Simulation summary

At the HSE06+D3 level, a 2D sheet of In2Ca2S5 shows a lattice constant a of 4.008 Å, a mean distance to the nearest neighbour of 2.544 Å and a height between the outermost atoms of 13.15 Å. At the r²SCAN level, δ-AuSn (P63/mmc) shows a lattice constant a of 4.353 Å, a lattice constant c of 5.609 Å, a density of 11.39 g/cm³, a mean distance to the nearest neighbour of 2.841 Å and a mean distance from Sn to its 6 nearest neighbours of 2.878 Å. When it is measured, a = 4.323, c = 5.523 Å (NiAs (B8) type, powder, X-ray diffraction) and the density is 11.6 g/cm³ (NiAs type). At the r²SCAN level, trigonal Al2InNAs2 (P3m1) shows a lattice constant a of 3.859 Å, a lattice constant c of 9.369 Å, a density of 4.572 g/cm³, a mean distance to the nearest neighbour of 2.210 Å and a mean distance from As to its 4 nearest neighbours of 2.437 Å. According to HSE06, chalcopyrite MgSiAs2 has a lattice constant a of 5.920 Å, a lattice constant c of 10.69 Å, a density of 3.585 g/cm³, a mean distance to the nearest neighbour of 2.424 Å and a mean distance from As to its 4 nearest neighbours of 2.490 Å. In the lab, it shows a = 5.908, c = 10.6 Å. According to r²SCAN, orthorhombic CuRhZr4 (Cmmm) has a lattice constant a of 4.644 Å, a lattice constant b of 10.77 Å, a lattice constant c of 4.632 Å, a density of 7.619 g/cm³, a mean distance to the nearest neighbour of 2.847 Å and a mean distance from Cu to its 8 nearest neighbours of 2.849 Å. According to HSE06, monoclinic NbMgCaN3 (C2) has a lattice constant a of 9.992 Å, a lattice constant b of 6.451 Å, a lattice constant c of 5.832 Å, a density of 3.971 g/cm³, a mean distance to the nearest neighbour of 2.051 Å and a β of the conventional cell of 117.5 °. At the HSE06 level, chalcopyrite GaCuTe2 (I-42d) shows a lattice constant a of 6.061 Å, a lattice constant c of 12.03 Å, a density of 5.837 g/cm³, a mean distance to the nearest neighbour of 2.606 Å and a mean distance from Ga to its 4 nearest neighbours of 2.642 Å. When GaCuTe2 (I-42d) is measured, a = 6.013, c = 11.92 Å (chalcopyrite) and the density is 5.95 g/cm³ (chalcopyrite, 298 K). According to r²SCAN, orthorhombic SnSb (Pmna) ((2+2) SL) (remark: doubtful: the k-mesh, or the interpolation on it, may be too coarse) has a lattice constant a of 6.000 Å, a lattice constant b of 11.94 Å and a lattice constant c of 3.170 Å.